Task: estimate the PBEsol result for rock-salt mercuric sulfide (No. 225) (P = 2 GPa).
Answer: calculated bandgap energy 0.00 eV
Experimentally, HgS (red HgS, P3121) at ambient pressure has a band gap of 2.1 eV.

Q: What does PET-OMat-S (machine-learned potential) give for manganese(II) sulfate (No. 63)?
A: The atomic volume is 12.6 Å^3/atom.
When it is measured, the volume is 12.09 Å³/atom (diffraction).